Simulation summary

1. NaLiSb$_2$F$_{12}$ [R$\bar{3}$m], +1.6% biaxial strain parallel to (10$\bar{1}$0): RPBE cell volume per atom 19.0 Å^3/atom
2. CdMnO$_2$ [R$\bar{3}$m]: SevenNet-l3i5 (machine-learned potential) cell volume per atom 12.5 Å^3/atom
3. ZrSnS$_4$ [P2/m], uniaxial [001] strain of +2%: LDA cell volume per atom 21.4 Å^3/atom
4. PtIrNi2Si2 [P3m1]: LDA cell volume per atom 12.7 Å^3/atom
5. NbWO5 [I4mm]: PBE cell volume per atom 18.6 Å^3/atom
6. In$_4$Te$_2$SeS [I$\bar{4}$m2], +3% biaxial strain parallel to (001): PET-MAD-S 1.6 (machine-learned potential) cell volume per atom 28.2 Å^3/atom
7. NiCuSn2 [Pmma]: PBE cell volume per atom 18.8 Å^3/atom
8. Ho$_2$Co$_2$Hg [P4/mbm]: PBE cell volume per atom 19.5 Å^3/atom
9. TaGe [F$\bar{4}$3m]: PBE cell volume per atom 25.1 Å^3/atom
10. 1T-NbSe$_2$ [P$\bar{3}$m1], -0.5% biaxial strain parallel to (0001): r2SCAN+rVV10 cell volume per atom 21.9 Å^3/atom; vs experimental value: unstrained NbSe2 (P-6m2): volume = 21.56 Å³/atom (diffraction)
11. Zn$_3$As$_2$S$_2$Cl$_8$ [C2/m], at 4 gigapascals: PBEsol cell volume per atom 20.0 Å^3/atom
12. In$_3$P$_2$Sb [C222$_1$]: PET-MAD-S 1.6 (machine-learned potential) cell volume per atom 28.5 Å^3/atom
13. FeCo$_9$ [Amm2]: EAM (force field) cell volume per atom 11.2 Å^3/atom
14. NiAs$_2$ [C2/c]: PBE cell volume per atom 18.3 Å^3/atom; vs experimental value: NiAs2 (Pnnm): volume = 16.29 Å³/atom (diffraction)
15. tetragonal BaTiO$_3$ [P4mm], uniaxial [001] strain of -1.5%: rigid-ion Morse (force field) (remark: doubtful) cell volume per atom 12.8 Å^3/atom; vs experimental value: unstrained BaTiO3 (P4mm): volume = 12.85 Å³/atom (diffraction)
16. CrO$_3$ [Ama2], +0.8% biaxial strain parallel to (010): LDA cell volume per atom 12.7 Å^3/atom; vs experimental value: unstrained CrO3 (Ama2): volume = 14.71 Å³/atom (diffraction)
17. YScAlN$_3$ [P3m1], uniaxial [1$\bar{1}$00] strain of +2.4%: PET-OMAD-S (machine-learned potential) cell volume per atom 11.3 Å^3/atom
18. beta-Ge$_3$N$_4$, uniaxial [1$\bar{1}$00] strain of +3.6%: MACE-MPA-0+D3(BJ) (machine-learned potential) cell volume per atom 12.6 Å^3/atom
19. Sb$_2$Se$_2$Te [R$\bar{3}$m], +1% biaxial strain parallel to (0001): PBE+D3(BJ) cell volume per atom 28.1 Å^3/atom; vs experimental value: unstrained Sb2Se2Te (R3m): volume = 28.79 Å³/atom (diffraction)
20. Sr$_2$ScNbO$_6$ [I4/m], uniaxial [100] strain of -1.5%: PBEsol cell volume per atom 12.8 Å^3/atom
21. W2Re [Fmmm], +2% biaxial strain in the (001) plane: EAM (force field) cell volume per atom 15.2 Å^3/atom
22. CuAu-ordered GaInP2 [P-4m2]: PBEsol cell volume per atom 22.6 Å^3/atom
23. ScCd2 [Fd-3m]: r2SCAN cell volume per atom 21.8 Å^3/atom
24. Cd$_3$HgSTe$_3$ [Pm]: PBEsol cell volume per atom 31.6 Å^3/atom
25. InGa4BN6 [Cm]: GFN1-xTB (tight binding) cell volume per atom 12.2 Å^3/atom
26. AlB2-type HfB$_2$ [P6/mmm], uniaxial [0001] strain of +0.8%: SCAN cell volume per atom 9.8 Å^3/atom; vs experimental value: unstrained HfB2 (P6/mmm): volume = 9.90 Å³/atom (diffraction)
27. HfNbO4 [P-4m2], +0.75% uniaxial strain along [100]: PET-OMat-S (machine-learned potential) cell volume per atom 11.2 Å^3/atom
28. PbSn$_4$S$_5$ [I4/mmm]: PBEsol cell volume per atom 24.1 Å^3/atom
29. LaCuAsCl [R3m]: revPBE cell volume per atom 35.6 Å^3/atom
30. YPdIn [F$\bar{4}$3m]: LDA cell volume per atom 22.9 Å^3/atom
31. Ir$_2$MnF$_{12}$ [I$\bar{4}$2d]: PBE+U cell volume per atom 16.4 Å^3/atom
32. W2MoN3 [Imm2], -1.2% biaxial strain in the (001) plane: r2SCAN cell volume per atom 10.1 Å^3/atom